First-principles data

Crystal & Symmetry & Theory & Volume [Å^3/atom] & experiment \\
\hline
Na₂Fe₂NpO₆ & Cm, No. 8 & r2SCAN+U & 12.9 & - \\
ordered Ag₃In₀.₂Ga₀.₈ & P4/mmm, No. 123 & r²SCAN & 17.2 & - \\
Ni9PdPt2 & P4/mmm & r²SCAN & 11.8 & - \\
Y₆FeAs₂ & Pmc2₁, No. 26 & r²SCAN & 25.2 & - \\
Mg2Rh5P3 & Cmc21 & r²SCAN & 14.1 & - \\
LaPdSn₃ & I4mm, No. 107 & r²SCAN & 25.7 & - \\
Na3ThPu2Se6 & C2/m & r2SCAN+rVV10 & 26.8 & - \\
Ca2MnRh4P3 & P-4m2 & r²SCAN & 16.2 & - \\
Zr₆RhAs₂ & P-62m, No. 189 & r²SCAN & 20.0 & - \\
NaLaFeWO₆ & P2₁, No. 4 & r2SCAN+U & 12.3 & - \\
BaSrAm₂O₆ & P2₁/m, No. 11 & r²SCAN & 16.2 & - \\
MgIrAs & P-62m, No. 189 & r²SCAN & 16.1 & - \\
Ti₅B₆ & Cmmm, No. 65 & r²SCAN & 10.0 & - \\
K₂ZnBr₄ & P2₁, No. 4 & r2SCAN+rVV10 & 32.0 & volume 32.63 Å³/atom (144 K, diffraction) \\
MnPdZnGa & F-43m & r²SCAN & 14.3 & - \\
LiTiVO₅ & C2/c, No. 15 & r²SCAN & 11.6 & - \\
Eu2AuGe3 & Fmmm & r²SCAN & 23.6 & volume 23.89 Å³/atom (293 K, diffraction) \\
Ni₃Ga₂Al & P-3m1, No. 164 & r²SCAN & 11.8 & - \\
Sr₈RhAu₂ & C2/m, No. 12 & r²SCAN & 41.2 & - \\
TaPd₉Zn₂ & P4/mmm, No. 123 & r²SCAN & 14.8 & - \\
K₃Ca₂TaO₆ & C2/m, No. 12 & r²SCAN & 14.9 & - \\
Rh₃In₃Sn & R-3m, No. 166 & r²SCAN & 18.5 & - \\
LaC & C2/m, No. 12 & r²SCAN & 20.2 & - \\
Y4CuSe2S & P2/m & r²SCAN & 23.2 & - \\
Y7Rh3 & P63mc & r²SCAN & 26.0 & - \\
MgNi₂Fe₃Sb(PO₄)₆ & P1, No. 1 & r2SCAN+U & 12.1 & - \\
NaZrS₂ & R-3m, No. 166 & r²SCAN & 19.8 & - \\
Y₃ZrAs₄ & Cmmm, No. 65 & r²SCAN & 23.4 & - \\
Y₂Cu₃ZnGa₄ & P-4m2, No. 115 & r²SCAN & 17.0 & - \\
Zr₃NiPtCuAl₃ & P-6, No. 174 & r²SCAN & 16.7 & - \\
KLiFe₂I₈ & C2/m, No. 12 & r2SCAN+U+rVV10 & 40.1 & - \\
GdFe₅P₃ & Pnma, No. 62 & r²SCAN & 13.4 & - \\